Computed values

[DFT (LDA)] SbP₃ in R3, no. 146: calculated band gap = 0.8 eV
[r2SCAN+D3(BJ)] HgWO₄ in C2/c, no. 15: heat of formation = -1.7 eV per atom [experiment: formation enthalpy = -937 kJ/mol (298 K)]
[DFT-r2SCAN] Mg₅ZnO₆ in P4/mmm, no. 123, at 4.5 GPa: average volume per atom = 9 Å3/atom
[DFT-PBEsol] MgGeAs2O8 in C2/m, on the lattice of MgGeP2O8: static ε_r = 10
[r2SCAN+D3(BJ)] HfTi₂Te₆ in P3̄1m, no. 162, -2% (0001) biaxial strain: average volume per atom = 28 Å3/atom
[HSEsol+SOC] Ag in Fm-3m: average volume per atom = 17 Å3/atom [experiment: volume = 17.06 Å³/atom (diffraction)]
[DFT-HSE06] Ge₅S₂Se₃ in I4/mmm, no. 139 (remark: doubtful: the gap is so narrow that the bands may be inverted): electron band mass = 0.14 m0
[LAK] BaRh2GaAs in I4mm, -0.5% biaxial strain in the (100) plane: electronic DOS in a window of about ±0.2 eV centered on the Fermi energy = 0.257 states/eV per atom
[DFT-PBEsol] CsAg₂CeCl₆ in R3, no. 146, at the lattice parameters of CsNa₂CeCl₆: highest spin moment of any atom = 0.975 μ_B
[DFT-HSE06] Mg2Sc6BO in Fm-3m: calculated band gap = 0.0 eV
[DFT-PBEsol] Rb4KH5 in R-3m, -2% biaxial strain in the (0001) plane: average volume per atom = 24 Å3/atom
[DFT-PBEsol] Sr₂Ir₂GaSn in P4mm, no. 99: C33 = 60.02 GPa, C44 = 25.12 GPa, Drude plasma energy ħω_p averaged over directions = 2.991 eV, intraband plasma energy for polarisation parallel to the basal plane = 3.037 eV, Drude ħω_p (c-axis component) = 2.895 eV, bulk resistivity × MFP, directional mean = 22.14 10⁻¹⁶ Ω m²
[DFT-r2SCAN] BeCd₃Se₄ in P4̄3m, no. 215: mass per unit volume = 5.401 g/cm³, mean NN distance = 2.418 Å, a-axis length = 5.883 Å, average distance d_avg from Cd to the 4 nearest atoms = 2.648 Å
[DFT-r2SCAN] MgRhZn in Amm2, no. 38, (100) biaxial strain, ε_∥ = +3%, ε_⊥ = 0: mean NN distance = 2.698 Å, minimum distance from Zn to its nearest neighbors = 2.687 Å, maximum first-shell bond length around zinc = 3.187 Å
[DD-PBE0+SOC] BeCdSi₂P₄ in I4̄, no. 82, at the lattice parameters of BeZnSi₂P₄: calculated band gap = 1.7 eV
[DFT-PBEsol] Co₇Au in Fm3̄m, no. 225: magnetic moment per atom = 1.4 μ_B/atom